DFT results

Calculations on TiSiC2 [P3m1] with HSE06 hybrid DFT yield a theoretical direct band gap of 1.732 eV.
Experimentally, LaScO3 (Pnma) has a band gap of 6.0 eV (onset of optical conductivity). With GW (G₀W₀@PBE), we obtain for LaScO3 [P63/mmc] a theoretical direct band gap of 5.265 eV.
Calculations on ordered MoS1.75Se0.25 [Pm] (+2.25% uniaxial strain along [010], other dimensions held) with HSE06@PBE yield a theoretical direct band gap of 1.857 eV.
With DFT (PBEsol), we obtain for vacancy-ordered double perovskite K2PtBr6 (-1.5% biaxial strain in the (001) plane) a theoretical direct band gap of 0.574 eV.
With LAK, we obtain for BAl7N8 [P3m1] a theoretical direct band gap of 4.764 eV.
Calculations on a sheet of GeBi2Se2Te2 (+1% uniaxial strain in its plane, at right angles to a shortest lattice vector) with r2SCAN meta-GGA (remark: doubtful: the gap is so narrow that the bands may be crossed or inverted) yield a theoretical direct band gap of 0.267 eV.
As measured, RuSi (P213) has a band gap of 0.26 eV (electrical transport). Calculations on B20 RuSi with HSE06@PBE (remark: doubtful: the step to a band edge, which was taken from another method's bands, may not hold here) yield a theoretical direct band gap of 0.569 eV.
Measurements on InP (P63mc) find a band gap of 1.42 eV (nanostructure, 300 K, photoluminescence). With HSE06@PBE, we obtain for wurtzite InP [P63mc] a theoretical direct band gap of 1.395 eV.
As measured, Ba2BiNbO6 (double perovskite, R-3) has a smallest direct gap of 3.24 eV (film, UV-vis transmission and reflection). With DFT (PBEsol), we obtain for Ba2BiNbO6 [Amm2] a theoretical direct band gap of 0.944 eV.
Measurements on Si3N4 (cubic spinel, Fd-3m) find a band gap of 4.8 eV (powder, soft X-ray absorption and emission spectroscopy). Calculations on beta-Si3N4 (started as P63) with HSE06 hybrid DFT yield a theoretical direct band gap of 6.004 eV.
With DFT (PBEsol), we obtain for YSc2In2N5 [R3m] (+1.5% uniaxial strain along [1-100], other dimensions held) a theoretical direct band gap of 1.052 eV.
Calculations on Al3PAs2 [P3m1] (+0.5% biaxial strain in the (0001) plane) with r2SCAN meta-GGA yield a theoretical direct band gap of 2.669 eV.
With mBJ, we obtain for ordered Cd0.75Zn0.25S0.5Se0.5 [P3m1] a theoretical direct band gap of 2.122 eV.
Calculations on ReNCl4 [I4] (+2.4% uniaxial strain along [001]) with r2SCAN meta-GGA yield a theoretical direct band gap of 1.439 eV.
Calculations on TiS2 [P-3m1] (on the lattice of SnS2) with HSE06 hybrid DFT yield a theoretical direct band gap of 1.084 eV.
Calculations on monoclinic RbTaO3 [C2/m] with HSE06@PBE yield a theoretical direct band gap of 5.501 eV.